Calculated properties

ordered Cd0.5Zn0.5S (P3m1) by DFT-PBEsol -> volume 22 Å³/atom
In2AlAs3 (P3m1) by DFT-PBEsol -> volume 26 Å³/atom
Au2P3 (C2/m) by DFT-PBEsol -> volume 19 Å³/atom; vs expt.: volume = 18.77 Å³/atom (diffraction)
CaMg3H8 (Immm), at 4.5 GPa by MACE-MPA-0 (machine-learned potential) -> volume 10 Å³/atom
nickel selenide (Fm-3m) by DFT-PBE -> volume 16 Å³/atom; vs expt.: NiSe (P63/mmc): volume = 15.55 Å³/atom (diffraction)
CuGe2 (Fmmm) by PET-OMat-S (machine-learned potential) -> volume 16 Å³/atom
BAl2N2As (I-4m2) by DFT (LDA) -> volume 12 Å³/atom
YRh2Si2 (I4/mmm) by DFT (r2SCAN) -> volume 16 Å³/atom
LiNi3Cu3Sn (Amm2), -2.4% biaxial strain in the (100) plane by DFT (r2SCAN) -> volume 12 Å³/atom
VNbO4 (Cmmm), -4.5% uniaxial strain along [100] by DFT-PBEsol -> volume 11 Å³/atom
barite-type lead chromate by SevenNet-0 (machine-learned potential) -> volume 16 Å³/atom; vs expt.: volume = 14.40 Å³/atom (diffraction)
Nb2N3 (P-3m1) by PET-OMat-S (machine-learned potential) -> volume 11 Å³/atom
ScYAl2O6 (P4/mmm) by DFT-PBEsol -> volume 10 Å³/atom
LaAl2Ge2 (P-3m1), +0.75% biaxial strain in the (0001) plane by DFT-PBE -> volume 23 Å³/atom; vs expt.: unstrained LaAl2Ge2 (P-3m1): volume = 22.43 Å³/atom (diffraction)
Sn3SeTe2 (P-3m1), at 1 GPa by DFT-PBE -> volume 30 Å³/atom
ReWMo2O12 (Imm2) by DFT (LDA) -> volume 13 Å³/atom
In5P3As2 (R3m) by r2SCAN+D4 -> volume 27 Å³/atom
GeBi2S2Te2 (I-4m2), at 2 GPa by r2SCAN+rVV10 -> volume 28 Å³/atom
PbGe5 (C2/m), +3% uniaxial strain along [100] by DFT-PBEsol -> volume 26 Å³/atom
HfSnS3Se (Cm), +1% biaxial strain in the (001) plane by rev-vdW-DF2 -> volume 24 Å³/atom
ordered Sn0.75Si0.25 (P-4m2) by WC -> volume 31 Å³/atom
CdZnSe2 (P3m1), at 6 GPa by r2SCAN+SOC -> volume 24 Å³/atom
FeBiO3 (Pm-3m) by DFT (LDA) (remark: doubtful) -> volume 11 Å³/atom; vs expt.: FeBiO3 (R3c): volume = 12.36 Å³/atom (296 K, diffraction)
nickel chromate (Cmcm) by DFT-PBEsol -> volume 11 Å³/atom; vs expt.: volume = 11.57 Å³/atom (diffraction)